Computed values

| compound | space group | system | experiment | method | remark | calculated energy gap [eV] |
|---|---|---|---|---|---|---|
| NaLiSe2 | P63/mmc | - | - | HSE06@PBE | - | 1.19 |
| Ca2ScNbO6 | P4/mmm | - | - | PBE0 | - | 3.24 |
| Ca2AsF | P-3m1 | - | - | HSE06@PBE | - | 0.61 |
| GaN | P-6m2 | - | GaN (hexagonal): band gap 3.4 eV (298 K, direct, approximate) | HSE06+D3(BJ) | - | 0.00 |
| ordered Sc0.75Al0.25N | Pm | in the unit cell of In3AlN4 | - | DFT-r2SCAN | - | 3.29 |
| YGa2BN4 | P3m1 | on the lattice of ScGa2BN4 | - | DFT-PBE | - | 2.01 |
| ScGaO3 | R32 | R32 order with 12% unlike pairs | - | DFT-PBE | - | 3.76 |
| GaB2N2As | Cm | - | - | DFT (LDA) | - | 0.15 |
| ordered Sc0.25In0.75N | Pm-3m | - | - | SCAN | - | 0.30 |
| Cu3TaAs2I2 | Cmm2 | +0.75% biaxial strain in the (010) plane | - | DFT-PBE | - | 0.44 |
| ordered Hf0.6Zr0.4N | Immm | - | - | DFT-PBE | - | 0.00 |
| TaSbS5 | I4mm | - | - | r2SCAN+rVV10 | - | 0.00 |
| MgSnTa2O8 | Amm2 | +1% biaxial strain in the (010) plane | - | r2SCAN0 | - | 4.78 |
| SrZrO3 | Cmcm | - | - | PBE0@PBE | - | 6.12 |
| WMn2Al | Fm-3m | - | - | DFT-PBEsol | - | 0.00 |
| Sb2Te3 | Pnma | - | Sb2Te3 (R-3m): band gap 0.3 eV (300 K) | HSE06@PBE | doubtful | 0.66 |
| layered LiNiO2 | R-3m | +1.5% biaxial strain in the (0001) plane, other dimensions held | unstrained LiNiO2 (R-3m): band gap 0.4 eV (powder) | DFT-PBE | - | 0.00 |
| TiCoAl2 | I4/mmm | - | - | DFT-PBE | - | 0.00 |
| ordered PbMnP0.5As0.5 | Pmm2 | - | - | DFT-PBE | - | 0.00 |
| SnSi2CGe2 | Imm2 | under biaxial strain of +2% in the (001) plane | - | PBEsol+D3 | - | 0.00 |
| Sc2TiSiO7 | Cm | - | - | optB88-vdW | - | 4.11 |
| LaSbSc2O6 | R32 | at 8 GPa | - | DFT-r2SCAN | - | 1.29 |
| ordered Mg0.25Cd0.75O | P3m1 | uniaxially strained by -0.5% along [0001] | - | DFT-PBE | - | 0.19 |
| YbSi | Cmcm | - | - | WC | - | 0.00 |